First-principles data

B3LYP predicts that half-Heusler titanium cobalt antimonide has a calculated band gap of 1.99 eV.
RPBE+D3 gives zinc selenide a calculated band gap of 1.42 eV. Measurements on it find a band gap of 2.82 eV (zincblende, direct).
HSE06 predicts that titanium orthosilicate (space group #119) (under uniaxial strain of +2.4% in the [110] direction) has a calculated band gap of 3.60 eV.
optB88-vdW gives intermetallic TiNi2Al (space group #225) a calculated band gap of 0.00 eV. In experiments on TiNi2Al (Fm-3m), the band gap is 0 eV (Heusler, a metal, no gap).
HSE06 predicts that rock-salt cesium fluoride has a calculated band gap of 7.38 eV. Measurements on it find a band gap of 10.0 eV.
HSE06@PBE gives Sr2NCl (space group R-3m) a calculated band gap of 3.02 eV.
LDA predicts that β-lead fluoride has a calculated band gap of 4.25 eV. When PbF2 (Fm-3m) is measured, the band gap is 5.0 eV (cubic).
r2SCAN predicts that rock-salt MgS (space group Fm-3m) (+3% uniaxial strain along [001], other dimensions held) has a calculated band gap of 3.26 eV.
PBE gives cadmium selenide (space group #225) a calculated band gap of 0.00 eV. As measured, CdSe (P63mc) has a band gap of 1.8 eV (295 K).
PBE gives ZrTe (space group P-6m2) (-2.4% uniaxial strain along [0001]) a calculated band gap of 0.00 eV.
PBE gives rhombohedral germanium telluride a calculated band gap of 0.64 eV. In experiments on it, the band gap is 0.6 eV (distorted rock salt).
PBEsol predicts that zinc-blende GaAs (space group F-43m) (-4.5% biaxial strain in the (111) plane, other dimensions held) has a calculated band gap of 0.83 eV. Experimentally, unstrained GaAs (sphalerite, F-43m) has a band gap of 1.43 eV (at Γ).